Simulation summary

Crystal & Symmetry & System & Functional & Result & observed \\
\hline
Mg2Cd2S3Se & Pmm2 & - & HSE06 hybrid DFT & mean atomic volume 24.9 Å3/atom & - \\
LaCoSiP & No. 129 & - & PET-OMat-S (machine-learned potential) & lowest ω_opt(Γ) (< 0 if imaginary) 67.43 cm⁻¹ & - \\
Cs2MgSi & No. 63 & - & HSE06 hybrid DFT & computed lowest direct band-gap energy E_dir 0.756 eV; directional harmonic mean hole mass ⟨1/m_h*⟩⁻¹ 0.821 m_0 & - \\
CsICl6 & R-3 & - & PET-MAD-S 1.6 (machine-learned potential) & G_VRH 5.55 GPa; E_Hill 13.94 GPa; elastic stiffness c11 15.74 GPa; elastic stiffness c12 5.16 GPa; elastic stiffness c13 5.19 GPa; elastic stiffness c33 24.47 GPa & - \\
Mn2Ru4SiGe & No. 123 & - & optB88-vdW & near-Fermi-level density of states (DOS, window half-width ≈ 0.2 eV) 0.579 states/eV per atom; spin polarisation in the vicinity of the Fermi level 94.26 %; maximum site-projected spin moment 2.979 μB & - \\
InCuFe2S4 & I-42m & - & DFT (PBEsol) & mean atomic volume 18.7 Å3/atom & - \\
Ag2ZnSnS4 & No. 39 & - & DFT (PBEsol) & ΔE relative to the I-42m configuration -4.609 meV/atom & - \\
ZrTa2Ti3Ge2Si & No. 38 & - & optB86b-vdW & reflectance at 589 nm 58.85 %; n at 589 nm 2.753; imaginary part of the refractive index at 589 nm 3.561; n at 193 nm 2.023; imaginary part of the refractive index at 193 nm 2.333 & - \\
In2Al4N3As3 & Cm & - & DFT-LDA & near-Fermi-level density of states (DOS, window half-width ≈ 0.4 eV) 0.093 states/eV per atom & - \\
alpha-NiMoO4 & No. 12 & +0.8% isotropic strain within the (100) plane & HSE06 hybrid DFT & lattice constant a 9.549 Å; length of lattice vector b 8.855 Å; lattice parameter c 7.691 Å; crystal density 4.905 g/cm^3; mean NN distance 1.821 Å; distance from nickel to the closest atom in its first coordination shell 2.005 Å & NiMoO4 (C2/m): a = 9.566, b = 8.734, c = 7.649 Å (single crystal, 298 K, X-ray diffraction, on the paper's own axes) \\
Mg3CdPbSeTe4 & Cm & - & DFT (PBEsol) & G_VRH 4.38 GPa; E_Hill 12.62 GPa; VRH Poisson's ratio 0.442; longitudinal wave speed c_L in a polycrystal 2.974 km s⁻¹; isotropic aggregate V_S 0.961 km s⁻¹ & - \\
InGaAlSe3 & No. 8 & - & rev-vdW-DF2 & formation energy per atom -0.58 eV atom⁻¹ & - \\